GLLB-SC run on molybdenum sulfide (MoS2) (space group R3m, rhombohedral), constrained to the MoSe2 lattice finished: hole mass (harmonic mean over directions) = 0.810 m_e [expt.: unstrained MoS2 (2H, P63/mmc): hole mass 0.8 m_e (in the basal plane, 20 K, ARPES)]